perovskite YVO3 (Pnma); r²SCAN; mean atomic volume 11 Å³ per atom [experiment: volume = 11.14 Å³/atom (diffraction)]
Th2Pd6B (Fm-3m); r²SCAN; modulus of elasticity in shear 9 GPa; elastic modulus 27 GPa
Ta2WN3 (P-62m); r²SCAN; B0 335 GPa
NaTh2S3(0001) surface (R-3m); r²SCAN; γ_surf 0.6 J/m²
Ba7B30 (P4/mmm); r2SCAN+rVV10; magnetic moment per atom 0.0 μ_B/atom
TaNb2AuC2S (P-6m2); r²SCAN; B0 199 GPa
GeNb2Mo2S8 (Imm2); r2SCAN+rVV10; B0 91 GPa
LiZn2InSe4 (Pmn21); HSE06; computed VBM–CBM gap 2.5 eV
TbYSb2 (P-3m1); r2SCAN+rVV10; mean atomic volume 31 Å³ per atom
NiPd3Si4 (C2/m); r²SCAN; B0 159 GPa
Ba2CaH6 (P-3m1), (10-11) surface; r2SCAN+rVV10; ionisation energy 4.8 eV
Na4Fe5O10 (P-1); r2SCAN+U+rVV10; mass density 4.22 g/cc; ΔE vs. competing phases 26 meV atom⁻¹